DFT results

When Ti₃Ru₄In (R-3m) is calculated with r²SCAN, the average QTAIM charge of Ti is 1.46 e, the average QTAIM charge of Ru is -1.18 e and the average QTAIM charge of In is 0.34 e.

We ran r²SCAN on ZrAuB (Cmcm) and found that its bare plasma frequency ω_pl is 4.13 eV, its RMS Fermi velocity is 6.11 ×10⁵ m/s, its λ × ρ_0 is 18.4 ×10⁻¹⁶ Ω m², its lowest free-carrier plasma energy is 2.31 eV, its largest principal plasma frequency is 5.06 eV and its resistivity scaling figure of merit ρλ for the best axis is 12.1 ×10⁻¹⁶ Ω m².

When CaRh₃O₆ (P2₁/m) is calculated with r²SCAN, the m*_h,b is 12 m_e, the valence-band hole effective mass at an angle of 4° to a is 19 m_e and the hole effective mass at 4° from the normal to the ab plane is 28 m_e.

We ran r²SCAN on Au₃In₂Bi (Cmcm) and found that its gold 5d density of states at the Fermi energy per eV per gold atom is 0.077, its indium 5s density of states at the Fermi energy per eV per indium atom is 0.11, its indium 5p density of states at the Fermi energy per eV per indium atom is 0.36, its bismuth 6s density of states at the Fermi energy per eV per bismuth atom is 0.033 and its bismuth 6p density of states at the Fermi energy per eV per bismuth atom is 0.41.

We ran r²SCAN on ZrSnTe (I4/mmm) and found that its volume per atom is 24.6 Å³/atom.

We ran r²SCAN+rVV10 on GaGeBr₅ (Cc) and found that its density of states effective mass for electrons is 2.1 m_e, its CB effective density of states at 300 K is 7.6e+19 cm^-3, its splitting between the lowest and second-lowest conduction bands is 0.31 eV, its hole effective mass is 1.0 m_e, its hole density-of-states effective mass is 1.5 m_e and its N_V (300 K) is 4.5e+19 cm^-3.

We ran r²SCAN on Y₂InAl₂ (Cmmm) and found that its bare plasma frequency ω_pl is 3.48 eV, its RMS Fermi velocity is 4.58 ×10⁵ m/s, its λ × ρ_0 is 21.3 ×10⁻¹⁶ Ω m², its lowest free-carrier plasma energy is 3.06 eV, its largest principal plasma frequency is 4.20 eV and its resistivity scaling figure of merit ρλ for the best axis is 18.1 ×10⁻¹⁶ Ω m².

When CaNiAl₃ (Pnma) is calculated with r²SCAN, the 44 component of the elastic stiffness tensor in Voigt notation is 71.1 GPa, the 55 component of the elastic stiffness tensor in Voigt notation is 35.4 GPa and the 66 component of the elastic stiffness tensor in Voigt notation is 64.6 GPa.

We ran r²SCAN on CaSc₃Au₄ (R-3m) and found that its calcium 3d density of states at the Fermi energy per eV per calcium atom is 0.39, its scandium 3d density of states at the Fermi energy per eV per scandium atom is 0.72 and its gold 5d density of states at the Fermi energy per eV per gold atom is 0.077.

We ran r²SCAN on Pb₄SiO₄Br₄ (P2₁/c) and found that its volume per atom is 24.1 Å³/atom. When it is measured, the volume is 23.57 Å³/atom (diffraction).

When Sc2MgCo9 (R-3m) is calculated with r²SCAN, the Sc 3d orbital occupancy per atom is 2.0, the DOS-weighted average of E − E_F over occupied Sc 3d states is -2.32 eV, the Co 3d orbital occupancy per atom is 7.8 and the DOS-weighted average of E − E_F over occupied Co 3d states is -2.82 eV.

We ran r²SCAN+rVV10 on ZnInGaTe2S2 (C2) and found that its average QTAIM charge of Zn is 0.78 e, its average QTAIM charge of In is 1.07 e, its average QTAIM charge of Ga is 1.00 e, its average QTAIM charge of Te is -0.50 e and its average QTAIM charge of S is -0.92 e.

We ran r²SCAN on Rb₂Cu₂TiS₄ (P4₂/mcm) and found that its average QTAIM charge of Rb is 0.82 e, its average QTAIM charge of Cu is 0.47 e, its average QTAIM charge of Ti is 1.70 e and its average QTAIM charge of S is -1.07 e.

When Cs₂SrThSe₄ (P2/m) is calculated with r²SCAN + SOC, the valence-band spin-splitting energy is 0.00 meV, the α (VB spin splitting) is 0.00 eV Å, the spin splitting Δ_CB is 0.00 meV and the conduction band spin splitting parameter α_c is 0.00 eV Å.

When monoclinic ThC₂ is calculated with r²SCAN, the width of the hyperbolic frequency range is 0.19 eV and the mean imaginary dielectric constant ε₂ due to interband transitions at wavelengths of 800 to 2500 nm is 12.

We ran r²SCAN+rVV10 on RbRuCl₆ (Cccm) and found that its computed bandgap is 0.97 eV.